Compound & Symmetry & Case & experiment & Method & Atomic volume [Å3/atom] \\
\hline
InTe$_{3}$ & No. 160 & - & - & GGA-PBEsol & 29 \\
Sn$_{4}$As$_{3}$ & No. 166 & +1.2% [1$\bar{1}$00] uniaxial strain & unstrained Sn4As3 (R-3m): volume 24.76 Å³/atom (diffraction) & PET-MAD-S 1.6 (machine-learned potential) & 26 \\
GaInSe$_{2}$ & No. 123 & - & - & r²SCAN & 23 \\
SnTiSr$_{2}$O$_{6}$ & No. 87 & pressurized to 6 GPa & - & rigid-ion Morse (force field) & 12 \\
rock-salt germanium selenide & - & - & GeSe (Pnma): volume 22.91 Å³/atom (diffraction) & r²SCAN & 22 \\
Zr$_{3}$HfS$_{8}$ & No. 121 & pressurized to 1.5 GPa & - & PET-MAD-S 1.6 (machine-learned potential) & 21 \\
Zn$_{2}$SrN$_{2}$ & No. 10 & -1.6% [100] uniaxial strain & - & optB88-vdW & 15 \\
GaIn$_{3}$Se$_{2}$S$_{2}$ & No. 156 & pressurized to 1.5 GPa & - & PET-MAD-S 1.6+D3(BJ) (machine-learned potential) & 25 \\
Al$_{3}$CuCo$_{2}$W$_{2}$ & No. 47 & - & - & GGA-PBEsol & 13 \\
Al$_{6}$Rh$_{2}$NiRu$_{3}$ & No. 65 & - & - & r²SCAN & 13 \\
Ga$_{2}$Sc$_{2}$Li & No. 127 & (100) in-plane biaxial strain of -1.2% & - & r²SCAN & 19 \\
AsP$_{4}$TaO$_{10}$ & No. 7 & - & - & MACE-MPA-0 (machine-learned potential) & 15 \\
TiWO5 & Pmn21 & - & - & GGA-PBEsol & 13 \\
α′-FeCo & - & - & volume 11.66 Å³/atom (diffraction) & EAM (force field) & 11 \\
NiCoTiSi$_{6}$ & No. 156 & -1% [11$\bar{2}$0] uniaxial strain & - & GGA-PBE & 14 \\
cesium lithium tungstate & No. 216 & - & - & SevenNet-l3i5 (machine-learned potential) & 23 \\